{"compound": "ZrSiO4 (zirconium orthosilicate)", "space_group": "I4_1/amd, tetragonal", "method": "DFT (r2SCAN)", "a [Å]": 6.623, "unit-cell parameter c [Å]": 5.996, "mass density [g/cm³]": 4.629, "mean nearest-neighbour distance [Å]": 1.710, "shortest bond length from O to its first coordination sphere [Å]": 1.625, "largest O–ligand distance in the first coordination shell [Å]": 1.625, "observed": "a = 6.61, c = 6.01 Å (zircon), density 4.669 g/cm³ (zircon, X-ray density)"}
{"compound": "MgHfRuRh", "space_group": "F-43m, cubic", "method": "DFT (r2SCAN)", "a [Å]": 6.324, "mass density [g/cm³]": 10.69, "mean nearest-neighbour distance [Å]": 2.738}
{"compound": "ZrTiSnS6", "space_group": "P3m1, trigonal", "system": "uniaxially strained by +1% along [11-20]", "method": "r2SCAN+D3(BJ)", "a [Å]": 3.592, "unit-cell parameter c [Å]": 17.43, "mass density [g/cm³]": 3.814, "mean nearest-neighbour distance [Å]": 2.514, "shortest bond length from Zr to its first coordination sphere [Å]": 2.543, "largest Zr–ligand distance in the first coordination shell [Å]": 2.551}
{"compound": "Be2Sn2PAs3", "space_group": "C2", "method": "hybrid DFT (HSE06)", "a [Å]": 12.45, "b-axis lattice constant [Å]": 5.549, "unit-cell parameter c [Å]": 5.548, "mass density [g/cm³]": 4.941, "mean nearest-neighbour distance [Å]": 2.306, "conventional-cell β [degrees]": 116.3}
{"compound": "HfTiVSi6", "space_group": "Cm", "method": "DFT (PBEsol)", "a [Å]": 4.525, "b-axis lattice constant [Å]": 8.319, "unit-cell parameter c [Å]": 6.879, "mass density [g/cm³]": 5.847, "mean nearest-neighbour distance [Å]": 2.584, "conventional-cell β [degrees]": 102.1}
{"compound": "Ca2AgIn", "space_group": "Fm-3m, cubic", "method": "DFT (r2SCAN)", "a [Å]": 7.539, "mass density [g/cm³]": 4.694, "mean nearest-neighbour distance [Å]": 3.265}
{"compound": "HfTiZnGa", "space_group": "I-4m2, tetragonal", "method": "DFT (r2SCAN)", "a [Å]": 4.144, "unit-cell parameter c [Å]": 7.732, "mass density [g/cm³]": 9.040, "mean nearest-neighbour distance [Å]": 2.834}
{"compound": "SnSi3Ge6", "space_group": "Cm, monoclinic", "system": "pressure: 2 GPa", "method": "hybrid DFT (HSE06)", "a [Å]": 20.73, "b-axis lattice constant [Å]": 3.991, "unit-cell parameter c [Å]": 5.650, "mass density [g/cm³]": 4.714, "mean nearest-neighbour distance [Å]": 2.401, "shortest bond length from Si to its first coordination sphere [Å]": 2.379}
{"compound": "K4GaBr5", "space_group": "I4, tetragonal", "system": "ε_biax = +2% in the (001) plane", "method": "DFT (r2SCAN)", "a [Å]": 10.56, "unit-cell parameter c [Å]": 6.550, "mass density [g/cm³]": 2.846, "mean nearest-neighbour distance [Å]": 3.169, "shortest bond length from Ga to its first coordination sphere [Å]": 2.764, "largest Ga–ligand distance in the first coordination shell [Å]": 3.299}
{"compound": "MgGeP2O8", "space_group": "C2/m, monoclinic", "system": "uniaxially strained by -1% along [001]", "method": "DFT (r2SCAN)", "a [Å]": 7.683, "b-axis lattice constant [Å]": 5.147, "unit-cell parameter c [Å]": 6.298, "mass density [g/cm³]": 3.826, "mean nearest-neighbour distance [Å]": 1.591, "shortest bond length from Mg to its first coordination sphere [Å]": 1.975}
{"compound": "Mg2YSi2", "space_group": "P4/mmm, tetragonal", "system": "ε_biax = -0.8% in the (001) plane", "method": "DFT (r2SCAN)", "a [Å]": 4.139, "unit-cell parameter c [Å]": 5.799, "mass density [g/cm³]": 3.237, "mean nearest-neighbour distance [Å]": 2.627, "shortest bond length from Y to its first coordination sphere [Å]": 3.141, "largest Y–ligand distance in the first coordination shell [Å]": 3.141}
{"compound": "ZrGeO4 (zirconium germanate)", "space_group": "I4_1/amd, tetragonal", "system": "ε_biax = +1% in the (001) plane", "method": "DFT (r2SCAN)", "a [Å]": 6.779, "unit-cell parameter c [Å]": 6.235, "mass density [g/cm³]": 5.281, "mean nearest-neighbour distance [Å]": 1.814, "shortest bond length from Ge to its first coordination sphere [Å]": 1.746, "largest Ge–ligand distance in the first coordination shell [Å]": 1.746, "observed": "unstrained ZrGeO4 (I41/amd): a = 6.694, c = 6.265 Å (powder, X-ray diffraction)"}
{"compound": "Al4BAs3Sb2", "space_group": "R3m, rhombohedral", "system": "pressure: 2 GPa", "method": "DFT (r2SCAN)", "a [Å]": 4.009, "unit-cell parameter c [Å]": 49.67, "mass density [g/cm³]": 4.229, "mean nearest-neighbour distance [Å]": 2.394, "shortest bond length from As to its first coordination sphere [Å]": 2.067, "largest As–ligand distance in the first coordination shell [Å]": 2.448}
{"compound": "NaAgAl2S4", "space_group": "I-4, tetragonal", "system": "ε_biax = -1% in the (001) plane", "method": "hybrid DFT (HSE06)", "a [Å]": 5.891, "unit-cell parameter c [Å]": 10.15, "mass density [g/cm³]": 2.950, "mean nearest-neighbour distance [Å]": 2.353, "shortest bond length from Na to its first coordination sphere [Å]": 2.689, "largest Na–ligand distance in the first coordination shell [Å]": 2.689}
{"compound": "Zr4AuIn", "space_group": "P2/m", "method": "DFT (r2SCAN)", "a [Å]": 4.359, "b-axis lattice constant [Å]": 4.365, "unit-cell parameter c [Å]": 7.150, "mass density [g/cm³]": 8.674, "mean nearest-neighbour distance [Å]": 3.083, "mean nearest-neighbour (NN) distance of gold for a coordination number of 12 [Å]": 3.112}
{"compound": "Sc2ZnGa", "space_group": "P4/mmm", "method": "DFT (r2SCAN)", "a [Å]": 4.711, "unit-cell parameter c [Å]": 3.331, "mass density [g/cm³]": 5.053, "mean nearest-neighbour distance [Å]": 2.885}